PbSn [R-3m, no. 166] was studied in r2SCAN, where its mean atomic volume equals 29 Å³/atom.
rock-salt BaSe [Fm-3m] (at 2 GPa) was studied in PW91, where its computed smallest direct gap equals 2.472 eV. Experiment gives BaSe (NaCl type, Fm-3m) at ambient pressure a smallest direct gap of 3.66 eV (single crystal, 2 K, direct gap at X point).
Within PBE, TiNbAl4 [Amm2, no. 38] is found to have a mean atomic volume of 16 Å³/atom.
Within PBEsol, In2Al3P2As3 [R3m, no. 160] ((11-20) in-plane biaxial strain of -1.5%, no out-of-plane cell relaxation) is found to have an average nearest-neighbor distance of 2.412 Å, a shortest center-to-vertex distance in the Al coordination polyhedron of 2.332 Å and a longest Al–neighbour distance in the first coordination sphere of 2.459 Å.
HfZrCrN3 [P3m1, no. 156] was studied in r²SCAN+rVV10, where its mean density of states in a window of roughly ±0.4 eV centred on EF equals 0.290 states/eV per atom and its largest atomic spin magnetic moment equals 2.578 Bohr magnetons.
Within PBE+D3(BJ), a sheet of GaSb (remark: doubtful) is found to have a mean density of states in a window of roughly ±0.2 eV centred on EF of 0.214 states/eV per atom.
A 2D form of GeSc2Se2Te2 was studied in HSE06 (remark: doubtful), where its work function Φ equals 4.9 eV.
ordered Sn0.125Si0.875 [P-43m, no. 215] (+0.5% (001) biaxial strain) was studied in AM05, where its mean atomic volume equals 22 Å³/atom.
PtAuIn4 [R-3m, no. 166] (+2.25% (0001) biaxial strain) was studied in SevenNet-l3i5 (machine-learned potential), where its mean atomic volume equals 24 Å³/atom.
Fe2Co7Pt [P3m1] was studied in PBEsol, where its net magnetization equals 1.7 μ_B/atom.
Ag2InGaTe4 [Fmm2] (+2.4% uniaxial strain along [010]) was studied in LDA, where its longest In–neighbour distance in the first coordination sphere equals 2.828 Å and its average transverse strain equals -0.847 %.
magnesite (MgCO3) [R-3c] (+1% biaxial strain in the (0001) plane) was studied in PBE, where its minimum optical phonon frequency ω_min at the Γ point (imaginary modes negative) equals 200.6 1/cm, its direction-averaged optical dielectric constant equals 2.740, its polarization-averaged long-wavelength refractive index equals 1.655 and its birefringence (ne − no) equals -0.199. As measured, unstrained MgCO3 (calcite type, R-3c) has a refractive index of 1.634 (geometric mean of ordinary (twice) and extraordinary indices). As measured, unstrained MgCO3 (magnesite, R-3c) has a size of the birefringence of 0.202 (single crystal, at 589 nm).
Within PBE+D3(BJ), zinc-blende BeS [F-43m] (-1% uniaxial strain along [001]) is found to have a mh* (harmonic average over directions) of 0.454 m_e.
In2AlP2As [Imm2, no. 44] was studied in GW (G0W0 from PBE), where its computed band gap equals 1.8 eV.
A 2D form of In3Al2GaSe4Te2 was studied in GLLB-SC, where its computed band gap equals 2.5 eV.
Within LDA, Na2Si2O5 [P4/mmm, no. 123] is found to have a mean atomic volume of 9 Å³/atom. Measurements on Na2Si2O5 (P21/c) find a volume of 13.64 Å³/atom (diffraction).